DFT-PBEsol predicts that LiPd (P-6m2) has a θ<sub>D</sub>^el of 329.9 K.
r2SCAN0 predicts that rorisite (CaFCl) (P4/nmm) (at 6 GPa) has a calculated band-gap energy of 8.19 eV.
PET-OMAD-S (machine-learned potential) predicts that inverse perovskite Lu<sub>3</sub>InN has a polycrystalline P-wave velocity of 4.093 km/s, an aggregate shear-wave velocity V<sub>S</sub> of 2.434 km/s and a θ<sub>D</sub>^el of 296.1 K.
DFT-PBEsol gives 3C-SiC (-1% uniaxial strain along [001]) a cell volume per atom of 10.3 Å³/atom. In the lab, unstrained SiC (F-43m) shows a volume of 10.35 Å³/atom (diffraction).
DFT (LDA) gives Ge2STe (R3m) a reciprocal of the direction-averaged inverse hole effective mass of 0.106 mₑ.
PET-MAD-S 1.6 (machine-learned potential) predicts that Ti<sub>2</sub>NbCN<sub>2</sub> (I4/mmm) has an elastic stiffness c44 of 125.6 GPa, a Poisson's ratio (Voigt–Reuss–Hill average) of 0.244, a polycrystalline P-wave velocity of 8.748 km/s, an aggregate shear-wave velocity V<sub>S</sub> of 5.088 km/s and a θ<sub>D</sub>^el of 775.2 K.
DFT-PBEsol gives tetragonal YPO<sub>4</sub> a cell volume per atom of 11.9 Å³/atom. In experiments on YPO4 (I41/amd), the volume is 11.94 Å³/atom (diffraction).
DFT-r2SCAN gives NiAs-type SnCu (remark: without LO-TO splitting) a highest-frequency Γ mode without LO–TO splitting of 231 cm^-1.
r2SCAN+D4 gives MgO (Fm-3m) (+3.38% shear strain between [001] and [110]) an elastic strain energy of 5.231 meV per atom and a σ<sub>shear</sub> of 5.426 GPa.
HSE06@PBE predicts that antifluorite Na2S (Fm-3m) has a calculated band-gap energy of 3.48 eV.
DFT-PBEsol predicts that cubic Laves phase YAl<sub>2</sub> has an electron-phonon coupling parameter of 0.406 and an electronic mean free path ℓ at 300 K of 6.204 nm.
DFT-PBEsol gives A15 Ta<sub>3</sub>Sb a cell volume per atom of 18.0 Å³/atom. In the lab, it shows a volume of 18.24 Å³/atom (diffraction).